At the MACE-MPA-0 (machine-learned potential) level, Li<sub>3</sub>NbS<sub>4</sub> (space group P-43m) shows an energy of formation of -1.15 eV/atom. At the PBEsol level, TiZrC<sub>2</sub> (space group P4/mmm) shows a density of 5.940 g/cm³, a mean distance to the nearest neighbour of 2.244 Å, a lattice constant a of 3.187 Å, a lattice constant c of 4.488 Å and a mean distance from the Ti site to its 6 nearest neighbours of 2.251 Å. At the PBEsol level, Zn<sub>2</sub>InAlO<sub>5</sub> (space group P6<sub>3</sub>/mmc) shows a computed smallest direct gap of 1.573 eV. When unstrained Rb2PtF6 (P-3m1) is measured, the refractive index is 1.542 (powder, at 589 nm, in the basal plane, grain immersion in white light). According to PBE, Rb2PtF6 (space group P-3m1) (on the lattice of K2PtF6) has a lowest optical phonon at the zone centre (negative if imaginary) of 79.14 cm⁻¹, a mean electronic relative permittivity of 2.482, a long-wavelength refractive index (mean over directions) of 1.575 and a birefringence (extraordinary less ordinary index) of -0.039. According to PBE, Ca<sub>2</sub>ZrTeO<sub>6</sub> (space group C2/m) has a computed band gap of 1.92 eV. According to PBEsol, NbWO<sub>4</sub> (space group I-4m2) has a volume of 11.1 Å³/atom. According to LDA, CrTaS2Se2 (space group P3m1) (+1.5% biaxial strain in the (0001) plane, other dimensions held) has a density of states within about 0.2 eV of the Fermi level of 0.572 states/eV per atom, an energy relative to the unstrained cell of 6.321 meV/atom and a mean in-plane stress, positive in tension of 3.589 GPa. As measured, unstrained LaCuOSe (tetragonal, P4/nmm) has a band gap of 2.82 eV (direct). According to HSE06, lanthanum copper oxyselenide (space group P4/nmm) (at the lattice parameters of LaCuOS) has a computed smallest direct gap of 2.616 eV. According to PBE, Fe<sub>4</sub>CoPt<sub>3</sub> (space group I4/mmm) (ε<sub>biax</sub> = +2.4% in the (001) plane, all other strains zero) has a mean distance to the nearest neighbour of 2.661 Å, a shortest distance from Co to its first shell of neighbours of 2.639 Å and a longest distance from Co to its first shell of neighbours of 2.759 Å. According to PBEsol, Y<sub>3</sub>ScCu<sub>4</sub> (space group Im-3m) has a density of states within about 0.2 eV of the Fermi level of 0.636 states/eV per atom. In the lab, ZrN (Fm-3m) shows a formation enthalpy of -87 kcal/mol (298 K). At the LAK level, ZrN (space group P63/mmc) shows an energy of formation of -1.79 eV/atom. At the WC level, Ga<sub>3</sub>PAs<sub>2</sub> (space group P3m1) shows a mean electron mass of 0.05 m_e. According to PET-MAD-S 1.6 (machine-learned potential), GeSi<sub>5</sub> (space group I-4m2) ((110)-plane biaxial strain: -0.5%) has an energy relative to the unstrained cell of 0.414 meV/atom and a mean in-plane stress, positive in tension of -0.685 GPa. At the PBE level, As<sub>2</sub>SiO<sub>5</sub> (space group Cmc2<sub>1</sub>) shows a volume of 15.4 Å³/atom. According to PBEsol, YInF6 (space group P4/mmm) (+1.5% biaxial strain in the (110) plane, other dimensions held) (remark: doubtful) has a hole mass (harmonic mean over directions) of 3.515 m_e. According to PBE, SrTi2Si2 (space group P-3m1) has a net moment of 0.38 μB/atom. According to PW91, GeSi3 (space group P3m1) (-1% biaxial strain in the (10-10) plane) has a computed band gap of 0.18 eV. According to PBEsol, Ir<sub>4</sub>ZrGa<sub>3</sub> (space group Im-3m) (at the lattice parameters of Ir<sub>4</sub>AlGa<sub>3</sub>) has a density of states within about 0.2 eV of the Fermi level of 0.572 states/eV per atom. Experiment gives unstrained HfC (B1 NaCl, Fm-3m) a shear modulus of 195 GPa (298 K). Experiment gives unstrained HfC (rocksalt, Fm-3m) a Young's modulus of 420 GPa (298 K). According to WC, hafnium carbide (space group Fm-3m) (at the lattice parameters of TiC) has a density of states within about 0.2 eV of the Fermi level of 0.122 states/eV per atom, a shear modulus (Hill average) of 290.9 GPa, a Young's modulus (Hill average) of 740.1 GPa, an elastic constant C11 of 1176 GPa, an elastic constant C12 of 224.2 GPa and an elastic constant C44 of 206.9 GPa. According to SCAN, NiAs-type molybdenum mononitride (space group P6<sub>3</sub>/mmc) ((0001)-plane biaxial strain: +0.5%) has a density of states within about 0.2 eV of the Fermi level of 0.462 states/eV per atom and a mean Fermi velocity of 7.150 10⁵ m/s. According to PET-OMAD-S (machine-learned potential), Sr2HgH6 (space group I4/mmm) has a lowest optical phonon at the zone centre (negative if imaginary) of -292.1 cm⁻¹. According to PBE, MnFe<sub>6</sub>Pt (space group Cmmm) (external pressure of 3 GPa) has a volume of 12.0 Å³/atom. According to PBEsol, Si<sub>3</sub>As<sub>4</sub> (space group P6<sub>3</sub>/m) has a computed band gap of 0.00 eV. At the PET-OMat-S (machine-learned potential) level, Na2CoPbO4 (space group C2/m) shows a shear modulus (Hill average) of 51.25 GPa, a Young's modulus (Hill average) of 128.7 GPa, a Poisson's ratio (Hill average) of 0.256, a longitudinal speed of sound in a polycrystal of 5.003 km/s, a transverse speed of sound in a polycrystal of 2.867 km/s and an elastic Debye temperature of 408.4 K.